DFT-LDA run on BiInSe₃ (#160), isolated sheet, 1-layer-thick film (remark: doubtful) finished: IP = 5.92 eV
DFT (PBE) run on Ba2ZrPbO6 (P4/mmm), In substituting for Zr, 1 in 4 finished: a-axis length = 6.061 Å, c = 4.301 Å, average distance from the impurity site to the 6 nearest atoms = 2.169 Å, relative change in volume per atom = 0.886 %
HSE06@PBE run on thortveitite-type yttrium disilicate(110) surface, film 16.3 angstroms in thickness finished: electron affinity χ = 1.75 eV
DFT (PBEsol) run on theta-alumina(100) surface (#12), film 17.2 angstroms in thickness finished: electron affinity χ = 2.52 eV [measured: Al2O3 (phase not stated): electron affinity 1.92 eV]
PET-OMAD-S+D3(BJ) (machine-learned potential) run on W₂Mo₃S₃Se₇ (#8) finished: formation energy per atom = -0.78 eV atom⁻¹
DFT-LDA run on TiTaSi₄(100) surface (#12), film 20.4 angstroms in thickness finished: workfunction = 4.44 eV
DFT (PBEsol) run on Ni2AgSn (Fm-3m), (110) surface, 8.6 Å film finished: density of states within about 0.2 eV of the Fermi energy = 0.632 states/eV per atom
DFT (PBE) run on HfTiN (#31), neutral vacant Hf site (Vac(Hf)), 24-atom supercell finished: average outward displacement of the defect's nearest neighbors = 0.041 Å, displacement d_max of the most displaced host atom = 0.134 Å
rev-vdW-DF2 run on kesterite Cu2ZnSnSe4 (I-4) finished: cell volume per atom = 24.1 Å3/atom [measured: Cu2ZnSnSe4 (I-42m): volume 22.93 Å³/atom (diffraction)]
PBE+D2 run on YScInN3 (P3m1) finished: theoretical largest spacing between adjacent energy levels near the Fermi level = 1.188 eV, theoretical energy gap between occupied and unoccupied states = 1.188 eV
DFT (PBE) run on SnGeSiN₄ (#8), substitutional Sb on the Sn site (Sb(Sn)), 1 of 4 replaced finished: theoretical largest spacing between adjacent energy levels near the Fermi level = 0.865 eV, theoretical energy gap between occupied and unoccupied states = 0.000 eV
r2SCAN+SOC run on Cd2SSe (P4/mmm), Cl substituting for S, 1 in 8 (remark: doubtful: it includes the strain energy of another functional's geometry) finished: substitution energy = -0.66 eV
DFT (PBE) run on wurtzite MgTe (P63mc), neutral Te vacancy, 36-atom cell finished: average outward displacement of the defect's nearest neighbors = -0.362 Å, displacement d_max of the most displaced host atom = 0.521 Å
DFT (PBEsol) run on BiTaTe₄(100) surface (#31), film 3.9 angstroms in thickness finished: specific surface energy = 0.22 J/m^2
DFT (PBE) run on C11b Hf₂Cu, neutral O at an interstitial site (Oᵢ), Cu-rich environment, 27 atoms per supercell (remark: doubtful: it includes the strain energy of another functional's geometry) finished: energy of formation = -3.72 eV
DFT (PBE) run on In₂GaN₃ (#156), substitutional Pb on the Ga site (Pb(Ga)) (site 1 of 2), 1 of 6 replaced (remark: doubtful: it includes the strain energy of another functional's geometry) finished: substitution energy = 2.36 eV
LAK run on PdAu (#129), substitutional Cd on the Pd site (Cd(Pd)), 1 of 16 replaced (remark: doubtful) finished: density of states within about 0.4 eV of the Fermi energy = 0.570 states/eV per atom
EAM (force field) run on TiWAl₄ (#38) finished: cell volume per atom = 17.0 Å3/atom
revPBE run on HfPtSe3Te, P substituting for Te (next to 1 Hf and 2 Pt) in a sheet, 25% P finished: density of states within about 0.4 eV of the Fermi energy = 0.173 states/eV per atom
DFT (PBE) run on BiGaO3 (C2/m) finished: formation energy per atom = -1.33 eV atom⁻¹
DFT-LDA run on cadmium dolomite (MgCdC₂O₆) finished: theoretical largest spacing between adjacent energy levels near the Fermi level = 3.290 eV, theoretical energy gap between occupied and unoccupied states = 3.290 eV
DFT-LDA run on InGaAlAs₃ (#156) (remark: doubtful: it includes the strain energy of another functional's geometry) finished: formation energy per atom = -0.31 eV atom⁻¹
DFT (PBEsol) run on In₂GaAl₂As₅(11-20) surface (#160), film 4.1 angstroms in thickness finished: theoretical minimum direct energy gap = 1.792 eV
DFT (r2SCAN) run on cadmium germanium phosphide chalcopyrite(110) surface, film 4.0 angstroms in thickness finished: average distance from each atom to its closest neighbor = 2.303 Å, distance between the top and bottom atomic planes of the slab = 3.084 Å, smallest interatomic separation = 2.225 Å